First-principles data

Crystal  Space group  System  Functional  Remark  Result  measured
Ge2 Ni1 Pd1  Pmn2₁  under biaxial strain of -1.6% in the (010) plane  optB86b-vdW  -  calculated energy gap 0.00 eV  -
Ge1 Mg2 O6 Ti1  R3  under biaxial strain of +0.5% in the (0001) plane  DFT-PBE  -  unit cell dimension a 5.088 Å; cell length c 13.88 Å; calculated density 4.245 g/cm³; mean nearest-neighbor separation 1.923 Å; distance from magnesium to the closest atom in its first coordination shell 2.060 Å; largest Mg–ligand distance in the first coordination shell 2.201 Å  -
CdHgS2  P3m1  P3m1 order with 17% unlike pairs  DFT-HSE06  doubtful: it includes the strain energy of another functional's geometry  energy measured from that of the P3m1 ordering with an unlike-pair fraction of 33% -0.513 meV per atom  -
Ir3 Nb1  Pm3̄m  -  DFT-PBEsol  -  formation energy -0.63 eV per atom  -
dihydrogen monoxide  C222₁  -  PBE+D3(BJ)  -  average volume per atom 8.5 Å^3/atom  volume = 8.13 Å³/atom (diffraction)
ordered Ga₀.₅Al₀.₅P₀.₅As₀.₅  Pmm2  -  rSCAN  -  hole conductivity effective mass (directional harmonic mean) 0.253 mₑ  -
Mg1 Mn1 Te2  R3m  -  PET-OMat-S (machine-learned potential)  not the ground state  average volume per atom 33.3 Å^3/atom  -
Co2Pd3Si10  I4/mmm  +1.6% biaxial strain in the (001) plane, other dimensions held  DFT-r2SCAN  -  density of states within about 0.4 eV of the Fermi energy 0.254 states/eV per atom; ΔE vs. the undeformed cell 7.214 meV per atom; average of the two in-plane principal stresses (tension taken as positive) 4.789 GPa  -
ζ′-Au₅Sn  -  under biaxial strain of +0.8% in the (101̄0) plane  DFT (LDA)  doubtful  ΔE vs. the undeformed cell 1.260 meV per atom  -
Ge1 Hf1 N8 Si4  Pm  under biaxial strain of -1.2% in the (001) plane  optB86b-vdW  -  calculated E_g (direct) 2.771 eV  -
ordered NbSe₁.₅S₀.₅  -  two-dimensional structure  GFN1-xTB (tight binding)  -  density of states within about 0.2 eV of the Fermi energy 1.369 states/eV per atom; average in-plane Young's modulus Y_2D 26.50 N/m  -
palladium  -  -  EAM (force field)  -  Debye temperature Θ_D from the average sound velocity 244.9 K  Debye temperature = 274 K (fcc)
O6 Sn1 Sr2 Ti1  P4/mmm  at a pressure of 4 GPa  DFT-PBEsol  doubtful  hole conductivity effective mass (directional harmonic mean) 1.060 mₑ  -
Ba1 Se1 Te1 Zn1  R3m  -  PET-OMat-S (machine-learned potential)  -  formation energy -0.96 eV per atom  -
Al1 B1 N2  Cm  +1.5% uniaxial strain parallel to [010]  DFT-PBEsol  doubtful  hole conductivity effective mass (directional harmonic mean) 0.969 mₑ  -
ordered PbS₀.₅Se₀.₅  Pmm2  +0.5% uniaxial strain parallel to [010]  DFT-PBE  -  unit cell dimension a 4.320 Å; lattice parameter b 6.145 Å; cell length c 4.354 Å; calculated density 7.549 g/cm³; mean nearest-neighbor separation 2.979 Å; distance from sulfur to the closest atom in its first coordination shell 2.920 Å  -
S4 Sn1 W1  Imma  +1.5% (001) biaxial strain, out-of-plane dimension fixed  DFT-PBE  -  density of states within about 0.4 eV of the Fermi energy 0.364 states/eV per atom; ΔE vs. the undeformed cell 2.673 meV per atom; average of the two in-plane principal stresses (tension taken as positive) 1.144 GPa  -
LiAgF2  Pmn21  -  SevenNet-0 (machine-learned potential)  -  formation energy -1.92 eV per atom  -
Pt3IrSi4  Pm  +1.5% biaxial strain in the (001) plane  DFT-PBE  -  average volume per atom 15.3 Å^3/atom  -
Cu3Ga  Pm-3m  -  DFT-PBEsol  -  average volume per atom 12.0 Å^3/atom  -
ordered RuGe₀.₅Si₀.₅  P2₁  +1.6% uniaxial strain parallel to [001]  PET-OMAD-S (machine-learned potential)  -  average volume per atom 13.5 Å^3/atom  -
Ge1 N4 Si1 Zr1  Cm  -  PET-OMAD-S (machine-learned potential)  -  average volume per atom 10.9 Å^3/atom  -
H6 K1 Lu1 Zn1  P3m1  -  DFT-PBEsol  -  average volume per atom 9.9 Å^3/atom  -
cubic perovskite potassium tin triiodide  -  -  DFT-PBEsol  doubtful: the gap is so narrow that the bands may be crossed or inverted  calculated energy gap 0.10 eV  -